Computed values

According to r²SCAN, Pt₃In [#139] has a volume of 16.3 Å³ per atom. In the lab, Pt3In (Pm-3m) shows a volume of 15.86 Å³/atom (diffraction).
At the r2SCAN+SOC level, a (110) slab of BaAg₃Sb₂ [#12] (film 13.2 angstroms in thickness) shows a work function of 3.44 eV.